Computed values

Compound & Symmetry & Method & Remark & Result & observed \\
\hline
K2HfF6 & C2/c & G0W0 with the Bethe-Salpeter equation (from r2SCAN) & estimated for the indirect exciton, with the direct one at 8.34 eV & computed G0W0+BSE optical gap 8.20 eV & - \\
orthorhombic TiGeO$_{4}$ & Cmmm & G0W0 with the Bethe-Salpeter equation (from r2SCAN) & - & computed G0W0+BSE optical gap 2.94 eV; G0W0-BSE energy of the first direct exciton 2.94 eV; computed exciton binding energy E$_{b}$ accounted for in the optical band gap 0.26 eV & - \\
monoclinic zirconium tungstate & C2/c & G0W0 with the Bethe-Salpeter equation (from r2SCAN) & - & computed G0W0+BSE optical gap 4.54 eV; G0W0-BSE energy of the first direct exciton 4.56 eV; computed exciton binding energy E$_{b}$ accounted for in the optical band gap 1.06 eV & ZrW2O8 (P213): band gap = 4.0 eV (powder) \\
tetradymite-type Sb2Te2Se & R-3m & G0W0 with the Wannier-Mott model (from r2SCAN) & with the binding by the Wannier-Mott model & computed G0W0+BSE optical gap 0.38 eV; G0W0-BSE energy of the first direct exciton 0.38 eV & band gap = 0.34 eV (296 K, optical transmission) \\
half-Heusler yttrium palladium bismuthide & - & G0W0 with the Wannier-Mott model (from r2SCAN) & with the binding by the Wannier-Mott model & computed G0W0+BSE optical gap 0.18 eV; G0W0-BSE energy of the first direct exciton 0.18 eV & band gap = 0.1 eV (4.6 K, scanning tunnelling spectroscopy) \\
monoclinic hafnium tungstate & C2/c & G0W0 with the Bethe-Salpeter equation (from r2SCAN) & - & computed G0W0+BSE optical gap 4.63 eV; G0W0-BSE energy of the first direct exciton 4.65 eV; computed exciton binding energy E$_{b}$ accounted for in the optical band gap 1.06 eV & - \\
rhombohedral BaHf(BO$_{3}$)$_{2}$ & R$\bar{3}$c & G0W0 with the Bethe-Salpeter equation (from r2SCAN) & - & computed G0W0+BSE optical gap 6.71 eV; G0W0-BSE energy of the first direct exciton 6.71 eV; computed exciton binding energy E$_{b}$ accounted for in the optical band gap 1.04 eV & - \\
spinel ZnGa2O4 & Fd-3m & G0W0 with the Bethe-Salpeter equation (from r2SCAN) & estimated for the indirect exciton, with the direct one at 4.98 eV & computed G0W0+BSE optical gap 4.73 eV & - \\
Y6WO12 & R-3 & G0W0 with the Bethe-Salpeter equation (from r2SCAN) & - & computed G0W0+BSE optical gap 3.99 eV; G0W0-BSE energy of the first direct exciton 4.05 eV; computed exciton binding energy E$_{b}$ accounted for in the optical band gap 1.21 eV & - \\
gahnite (zinc aluminate) & - & G0W0 with the Bethe-Salpeter equation (from r2SCAN) & - & computed G0W0+BSE optical gap 6.77 eV; G0W0-BSE energy of the first direct exciton 6.78 eV; computed exciton binding energy E$_{b}$ accounted for in the optical band gap 0.44 eV & - \\
trigonal Ba$_{3}$Si$_{6}$O$_{9}$N$_{4}$ & P3 & G0W0 with the Bethe-Salpeter equation (from r2SCAN) & estimated for the indirect exciton, with the direct one at 6.46 eV & computed G0W0+BSE optical gap 6.17 eV & - \\
Ca2ScSbO6 & P21/c & G0W0 with the Bethe-Salpeter equation (from r2SCAN) & estimated for the indirect exciton, with the direct one at 6.08 eV & computed G0W0+BSE optical gap 5.88 eV & - \\
orthorhombic aluminum tantalate & Pbcn & G0W0 with the Bethe-Salpeter equation (from r2SCAN) & estimated for the indirect exciton, with the direct one at 5.10 eV & computed G0W0+BSE optical gap 4.96 eV & - \\
monoclinic Mg$_{4}$ZnO$_{5}$ & C2/m & G0W0 with the Bethe-Salpeter equation (from r2SCAN) & estimated for the indirect exciton, with the direct one at 6.41 eV & computed G0W0+BSE optical gap 5.88 eV & - \\
rhombohedral Ba$_{4}$PtTi$_{3}$O$_{12}$ & R$\bar{3}$m & G0W0 with the Bethe-Salpeter equation (from r2SCAN) & estimated for the indirect exciton, with the direct one at 2.93 eV & computed G0W0+BSE optical gap 2.80 eV & - \\
orthorhombic indium monosulfide & Pnnm & G0W0 with the Wannier-Mott model (from r2SCAN) & estimated for the indirect exciton, with the direct one at 2.62 eV, and with the binding by the Wannier-Mott model & computed G0W0+BSE optical gap 2.30 eV & band gap = 1.9 eV (single crystal, 300 K, optical measurements) \\
monoclinic NaVO$_{2}$F$_{2}$ & P2$_{1}$ & G0W0 with the Bethe-Salpeter equation (from r2SCAN) & estimated for the indirect exciton, with the direct one at 3.08 eV & computed G0W0+BSE optical gap 2.43 eV & - \\
C40 chromium disilicide & - & G0W0 with the Wannier-Mott model (from r2SCAN) & estimated for the indirect exciton, with the direct one at 0.73 eV, and with the binding by the Wannier-Mott model & computed G0W0+BSE optical gap 0.51 eV & band gap = 0.3 eV (300 K) \\
triclinic Ge$_{8}$Se$_{7}$S & P$\bar{1}$ & G0W0 with the Wannier-Mott model (from r2SCAN) & with the binding by the Wannier-Mott model & computed G0W0+BSE optical gap 1.58 eV & - \\
triclinic lithium diphosphate & P$\bar{1}$ & G0W0 with the Bethe-Salpeter equation (from r2SCAN) & - & computed G0W0+BSE optical gap 8.27 eV; G0W0-BSE energy of the first direct exciton 8.30 eV; computed exciton binding energy E$_{b}$ accounted for in the optical band gap 1.35 eV & - \\
monoclinic SbB$_{3}$O$_{6}$ & C2 & G0W0 with the Bethe-Salpeter equation (from r2SCAN) & estimated for the indirect exciton, with the direct one at 6.02 eV & computed G0W0+BSE optical gap 5.45 eV & - \\
orthorhombic HoSeBr & Pmmn & G0W0 with the Bethe-Salpeter equation (from r2SCAN) & 4f levels left out & computed G0W0+BSE optical gap 3.76 eV; G0W0-BSE energy of the first direct exciton 3.76 eV; computed exciton binding energy E$_{b}$ accounted for in the optical band gap 0.31 eV & - \\
rhombohedral Sr$_{2}$Hf$_{7}$O$_{16}$ & R$\bar{3}$ & G0W0 with the Bethe-Salpeter equation (from r2SCAN) & estimated for the indirect exciton, with the direct one at 6.13 eV & computed G0W0+BSE optical gap 5.92 eV & - \\
cubic MgCd$_{3}$Te$_{4}$ & P$\bar{4}$3m & G0W0 with the Wannier-Mott model (from r2SCAN) & with the binding by the Wannier-Mott model & computed G0W0+BSE optical gap 2.29 eV; G0W0-BSE energy of the first direct exciton 2.29 eV & - \\